{"formula": "layered lithium niobite", "xc": "HSE", "calculated band gap [eV]": 2.44}
{"formula": "CeO4Th", "sg": "No. 166", "xc": "r2SCAN+rVV10", "bulk modulus K [GPa]": 199}
{"formula": "O6PbZr2", "sg": "No. 61", "xc": "r²SCAN", "mean atomic volume [Å^3/atom]": 12.3}
{"formula": "Cl2Lu", "sg": "No. 194", "xc": "HSE", "calculated band gap [eV]": 1.39}
{"formula": "Li2N9Sc3Ti4", "sg": "No. 12", "xc": "HSE", "formation energy from the elements [eV atom⁻¹]": -1.66}
{"formula": "lead sesquioxide (Pb2O3)", "sg": "No. 148", "xc": "HSE", "calculated band gap [eV]": 3.26}
{"formula": "sodium tungstate (Na2WO4)", "sg": "No. 227", "xc": "derived from the study of a defect (r2SCAN, against HSE06's band edges), and from the study of self-trapping (r2SCAN, with the carrier's self-interaction removed)", "hole-to-proton replacement energy [eV]": -1.27}
{"formula": "AlInO3", "sg": "No. 194", "case": "(10-10) facet", "xc": "r²SCAN", "ionization potential [eV]": 5.74}
{"formula": "Ba6WO6F6", "sg": "R-3", "xc": "r2SCAN+rVV10", "magnetization M [μB per atom]": 0.00}
{"formula": "Sc5Se4Te4", "sg": "No. 10", "xc": "r2SCAN+rVV10", "density [g cm⁻³]": 4.90, "energy above the lowest-energy combination of other phases [meV atom⁻¹]": 108, "E_coh [eV atom⁻¹]": 4.77, "density of states at the Fermi level [per eV per atom]": 0.32}
{"formula": "barium metatantalate (BaTa2O6)", "sg": "No. 193", "xc": "DD-r2SCANH with spin-orbit coupling", "calculated band gap [eV]": 7.13, "expt.": "BaTa2O6 (orthorhombic): band gap 4.1 eV"}
{"formula": "Ag15Al16Se24S8Br", "sg": "P1", "xc": "r2SCANh", "density [g cm⁻³]": 4.66, "energy above the lowest-energy combination of other phases [meV atom⁻¹]": 35}
{"formula": "N8ScTaZr6", "sg": "No. 225", "xc": "GGA-PBEsol", "density [g cm⁻³]": 7.98, "energy above the lowest-energy combination of other phases [meV atom⁻¹]": 47, "density of states at the Fermi level [per eV per atom]": 0.33}
{"formula": "LiTeOF5", "sg": "P1", "xc": "HSE", "calculated band gap [eV]": 4.81}
{"formula": "Bi2O48Sn17Ti5", "sg": "No. 5", "xc": "r2SCANh", "mean atomic volume [Å^3/atom]": 11.9}
{"formula": "Se8ThY6", "sg": "No. 225", "case": "(1 0 0) facet, slab: large", "xc": "r²SCAN", "meta-GGA (r2SCAN) adsorption energy for *H [eV]": -0.44}
{"formula": "LiCu2B3S6", "sg": "I-42d", "xc": "HSE", "calculated direct band gap [eV]": 2.80}
{"formula": "silver nickelate (AgNiO2)", "sg": "No. 11", "xc": "r²SCAN", "maximum atomic magnetic moment μ_max [μB]": 0.80, "μ_0M_s [T]": 0.00, "modulus of the electron spin polarization P(EF) [%]": 0.00, "min(E_non-FM) − EFM [meV per magnetic atom]": -15, "expt.": "AgNiO2 (2H hexagonal, charge-ordered sqrt3 x sqrt3 cell, P6322): ordered moment 1.522 μB (for Ni, 4 K, neutron powder diffraction)"}
{"formula": "Ga35N36Zn", "sg": "No. 156", "xc": "r²SCAN", "mean atomic volume [Å^3/atom]": 11.4}
{"formula": "GeMoSi5W2", "sg": "No. 42", "case": "H in an interstitial position", "xc": "r²SCAN", "Eb of one added H atom [eV]": -1.33, "volume change on inserting one H atom [Å^3]": 3.2}
{"formula": "Lu2C", "sg": "P-3m1", "case": "(01-13) surface", "xc": "r²SCAN", "workfunction [eV]": 3.12}
{"formula": "Cu5LiNaSi5Sr2Th2", "sg": "No. 160", "xc": "r2SCAN+rVV10", "calculated band gap [eV]": 0.00}
{"formula": "Ca2RhH6", "sg": "Fm-3m", "case": "(210) surface", "xc": "r²SCAN", "γ_surf [J/m²]": 0.76}
{"formula": "La12NaO24Sn2V", "sg": "No. 1", "xc": "r²SCAN", "remark": "the magnetic order is undecided", "maximum atomic magnetic moment μ_max [μB]": 1.46, "μ_0M_s [T]": 0.04, "min(E_non-FM) − EFM [meV per magnetic atom]": 0.0}